DFT results

alpha-KHF2
functional: r2SCAN+rVV10
compression modulus: 35 GPa
measured: bulk modulus = 25.1 GPa (powder)

Mg(OH)Cl (space group P63mc)
functional: PBE
calculated density: 2.38 g/cm3
ΔE vs. competing phases: -18 meV atom⁻¹
energy of cohesion: 3.89 eV/atom

LiRhSe2 (lithium rhodium selenide) (space group P-3m1)
functional: PBEsol
formation energy: -0.76 eV/atom

HgCdTe2 (mercury cadmium telluride) (space group I-42d)
functional: HSE06
calculated smallest direct gap: 0.75 eV

Cs2PdBr4 (cesium palladium bromide) (space group I4/mmm), treated as non-magnetic
functional: r2SCAN+rVV10
calculated smallest direct gap: 1.68 eV

CuMn2F6 (copper manganese fluoride) (space group C2)
functional: r2SCAN+U
remark: the magnetic order is undecided
magnetic moment per atom: 0.26 μ_B/atom

tetragonal CeC2, (110)-oriented surface
functional: PBE
surface energy γ: 0.69 J m-2

Mn5Fe2S8 (space group I-4m2)
functional: r2SCAN+rVV10
average volume per atom: 20.7 A^3/atom